Computed values

formula & space group & case & theory & remark & result & expt. \\
\hline
tetragonal ZrOS & P-4m2 & - & PET-MAD-S 1.6 (machine-learned potential) & doubtful: it relaxed to a cell whose proportions differ from the given one's by over 8% & mean atomic volume 20 Å3/atom & ZrOS (P213): volume = 15.40 Å³/atom (diffraction) \\
tetragonal SiPdGe & P4/nmm & - & DFT-PBEsol & - & mean atomic volume 16 Å3/atom & - \\
hexagonal GeSb4Te7 & - & - & HSE06@PBE & doubtful: the step to a band edge, which was taken from another method's bands, may not hold here & theoretical bandgap energy 0.2 eV & GeSb4Te7 (amorphous): optical gap = 0.5 eV (film, optical transmission) \\
HfSnS4 & P-3m1 & - & optB88-vdW & - & mean atomic volume 23 Å3/atom & - \\
Cd2Zn3SeTe4 & R3m & at 0.5 GPa & Stillinger-Weber (force field) & - & mean atomic volume 29 Å3/atom & - \\
monoclinic Sn4S5TeSe2 & Cm & - & DFT-PBEsol & - & ΔH_f -0.4 eV atom⁻¹ & - \\
InTe & - & 2D sheet, in-plane strain: +1%, biaxial & DFT-HSE06 & - & theoretical bandgap energy 1.8 eV & - \\
cubic Gd6Pd13Zn4 & Im-3m & - & PBE+U & - & magnetic moment 1.9 Bohr magnetons per atom & - \\